| crystal | space group | system | observed | theory | result |
|---|---|---|---|---|---|
| SnRh3B(100) | I4/mcm | - | - | r2SCAN | surface energy 1.68 J/m2 |
| MoV3O6 | R-3 | - | - | r²SCAN+U | calculated band gap 0.93 eV |
| thenardite (Na2SO4) | Fddd | spin-restricted | Na2SO4 (Fddd): volume = 12.67 Å³/atom (diffraction) | r²SCAN+U | volume 12.5 Å³/atom |
| SnPdSc | P-62c | face: (0 0 1) | - | r2SCAN | surface energy of the lowest termination of (001) 1.08 J/m² |
| HfB12(111) | Fm-3m | - | - | r²SCAN+rVV10 | surface energy 3.23 J/m2 |
| Pt7Sc | Fm-3m | - | - | r2SCAN | net magnetic moment 0.00 μB/atom |
| YSc2N3 | P-3m1 | (10-12) surface | - | r2SCAN | ionization energy 3.46 eV |
| GaMn2SbO6 | R3 | - | - | r²SCANh | calculated band gap 2.54 eV |